the potassium silver rhodium fluoride KAg$_2$RhF$_6$ (R-3, no. 148) was studied in r2SCAN meta-GGA, where its electron DOS effective mass equals 0.60 m0, its effective density of states in the conduction band at 300 K equals 1.2e+19 cm⁻³, its gap to the next-higher conduction band equals 0.53 eV, its m$_h$* equals 11 m0, its DOS effective mass m*$_{DOS}$ (holes) equals 18 m0 and its effective density of states for holes at T = 300 K equals 1.9e+21 cm⁻³. When K2Ce(NO3)6 (P21/c) is measured, the volume is 12.98 Å³/atom (293 K, diffraction). K2Ce(NO3)6 (P21/c) was studied in r2SCAN meta-GGA, where its V/N equals 13.1 Å³/atom. Within r2SCAN meta-GGA, Pt$_5$Ag$_3$ intermetallic (C2/m, no. 12) is found to have an ε$_2$^inter(0.5 eV) of 132, an ε$_2$^inter(0.75 eV) of 75, an ε$_2$^inter(1 eV) of 50, an ε$_2$^inter(1.25 eV) of 36, an ε$_2$^inter(1.5 eV) of 26 and an ε$_2$^inter(2 eV) of 17. Within r2SCAN+U, the yttrium magnesium vanadium oxide Y$_4$MgV$_3$O$_{12}$ (P-1, no. 2) is found to have an average Y Bader charge of 2.23 e, an average Mg Bader charge of 1.75 e, an average V Bader charge of 2.02 e and an average O Bader charge of -1.39 e. the niobium copper carbide Nb$_3$CuC (Cmcm, no. 63) was studied in r2SCAN meta-GGA, where its V/N equals 14.5 Å³/atom. C$_7$H$_{10}$ClN (Pca2$_1$, no. 29) was studied in r2SCAN+rVV10, where its electron DOS effective mass equals 4.1 m0, its effective density of states in the conduction band at 300 K equals 2.1e+20 cm⁻³, its gap to the next-higher conduction band equals 0.00 eV, its m$_h$* equals 4.3 m0, its DOS effective mass m*$_{DOS}$ (holes) equals 5.0 m0 and its effective density of states for holes at T = 300 K equals 2.8e+20 cm⁻³. C$_8$H$_{24}$MnN$_2$Se$_{10}$Sn$_4$ (I-4, no. 82) was studied in r2SCAN+rVV10 shifted to the HSE06 gap, where its refractive index in the long-wavelength limit equals 2.17, its ε$_{inf}$ equals 4.69, its index of refraction n for 589 nm light equals 2.37, its static electronic birefringence equals 0.024, its Δn at 589 nm equals 0.041 and its direct optical absorption onset E$_{onset}$ at 1 μm⁻¹ equals 2.24 eV. Mg3TaPt12 (P4/mmm) was studied in r2SCAN meta-GGA, where its volume-normalised absorption cross-section of a small spherical particle in water over 400–700 nm equals 11 μm²/μm³ and its volume-normalised absorption cross-section of a small spherical particle in water over 700–1350 nm equals 3.9 μm²/μm³.